We ran GFN1-xTB (tight binding) on TaSi4C3Ge2 in R3m and found that its average volume per atom is 14.5 Å3/atom.

We ran MACE-MPA-0 (machine-learned potential) on breathing pyrochlore CuGaCr4S8 and found that its average volume per atom is 17.8 Å3/atom.

In experiments on SiO2 (P3221), the volume is 12.57 Å³/atom (diffraction). When α-quartz SiO2 in P3221 is calculated with DFT (PBE), the average volume per atom is 13.4 Å3/atom.

When Sc2InBN4 in Cmmm is calculated with r2SCAN+rVV10, the average volume per atom is 10.7 Å3/atom.

When AsGa3N4 in P3m1 is calculated with r2SCAN meta-GGA, the average volume per atom is 12.5 Å3/atom.

We ran SevenNet-0 (machine-learned potential) on ZrTiO4 in P-3m1 and found that its average volume per atom is 28.1 Å3/atom.

We ran MACE-MPA-0 (machine-learned potential) on SnSi5Ge6 in Cm (-0.5% uniaxial strain along [010]) and found that its average volume per atom is 22.7 Å3/atom.

When TaCo2 (Fd-3m) at ambient pressure is measured, the volume is 12.59 Å³/atom (diffraction). When TaCo2 in I4/mmm (at a pressure of 9 GPa) is calculated with PET-OMat-S (machine-learned potential), the average volume per atom is 12.7 Å3/atom.